At the GGA-PBEsol level, uranium arsenide (U3As4) in I-43d shows a magnetic moment of 0.84 μB/atom. As measured, it has a net moment of 0.793 μB/atom (at 4 K, from the magnetisation, on a single crystal). At the PBEsol+SOC level, cobalt tin fluoride (CoSnF6) in R-3 shows a magnetic moment of 0.37 μB/atom. At the LDA level, UFeS3 in Cmcm (+1.6% uniaxial strain along [001]) shows a magnetic moment of 0.40 μB/atom. At the GGA-PBEsol level, yttrium manganese carbide (YMnC2) in Cmcm (up-up-down-down spin configuration) shows a magnetic moment of 0.00 μB/atom. According to r²SCAN, sodium lithium chromium oxide (NaLi2CrO4) in I-42m has a magnetic moment of 0.12 μB/atom. According to M08-SO, KFeO6I in P312 (external pressure of 5 GPa) has a magnetic moment of 0.22 μB/atom. According to r²SCAN, the Fe-Zn compound Fe3Zn in I4/mmm (remark: doubtful: it relaxed to a cell whose proportions differ from the given one's by over 8%) has a magnetic moment of 1.99 μB/atom. According to HSE, titanium iron nitride (TiFeN) in P4/nmm (FM configuration) has a magnetic moment of 0.88 μB/atom.